formula; symmetry; system; theory; remark; result; observed
TiNi₂Al₃; P-3m1; -; PET-OMat-S (machine-learned potential); -; formation energy -0.3 eV per atom; -
Ga₆P₃SbAs₂; Pm; -; r2SCAN meta-GGA; -; "avg. distance from As to its 4 NNs 2.460 Å; avg. distance from Sb to its 4 NNs 2.571 Å"; -
alpha-PbO2-type germanium(IV) oxide(001) surface; -; d_slab = 7.3 Å; GGA-PBEsol; doubtful: it includes the strain energy of another functional's geometry; surface energy 1.5 J/m2; -
ZrO2; -; (101) film, about 15 Å thick, with Se for the outermost O; GGA-PBEsol; -; computed E_g^dir 1.255 eV; -
rock-salt lanthanum monoantimonide; -; Sbᵢ×, periodic cell with 32 atoms; GGA-PBE; doubtful; average DOS within approximately ±0.4 eV of the Fermi level 0.359 states/eV per atom; -
wurtzite CdS; P63mc; (11-20) surface, 4.2 Å film; HSE06@PBE; -; valence band maximum below the vacuum level 6.8 eV; CdS (P63mc): ionisation energy = 7.26 eV (photoemission)
MgCdCl₄; P2/c; two-dimensional structure, 2-layer; GLLB-SC; -; computed E_g^dir 6.868 eV; -
RhCo₂(010) surface; Immm; d_slab = 5.4 Å; DFT-LDA; -; "average DOS within approximately ±0.2 eV of the Fermi level 2.035 states/eV per atom; electron spin polarization in an energy window around E_F -55.46 %; largest atomic spin magnetic moment 1.874 Bohr magnetons"; -
KZnLaH₆; P3m1; V_K×, relative to the pure elements, supercell of 54 atoms; PET-MAD-S 1.6 (machine-learned potential); -; E_f 1.6 eV; -
GeSe; Pnma; under +2% of biaxial strain in the (100) plane; HSE06@PBE; -; "computed largest eigenvalue gap in the neighborhood of the Fermi level 1.454 eV; computed ε(lowest unoccupied) − ε(highest occupied) 1.454 eV"; unstrained GeSe (Pnma): band gap = 1.08 eV (powder, optical reflectance)
LiTi₂O₄(010) surface; Imm2; d_slab = 10.0 Å; GGA-PBEsol; -; work function 3.1 eV; -
InGaAlSb₃; P3m1; Al_Ga×, relative to the pure elements, supercell of 24 atoms; rev-vdW-DF2; doubtful: it includes the strain energy of another functional's geometry; E_f -0.1 eV; -
K₂PtH₄(100) surface; I4/mmm; d_slab = 5.7 Å; GGA-PBEsol; -; "slab thickness between the outermost nuclei 4.718 Å; minimum nearest-neighbour distance 1.635 Å"; -
α-tin(II) oxide; P4/nmm; two-dimensional structure, 1 layer thick; PBE+D3; -; cleaving energy 0.4 J/m2; -
SnSSe; P3m1; -; PBE+D3(BJ); -; "unit cell dimension a 3.752 Å; unit-cell edge length c 11.86 Å"; -
AgAu₃As₄O₁₂; C2; -; GGA-PBE; -; average electron effective mass 0.72 m_e; -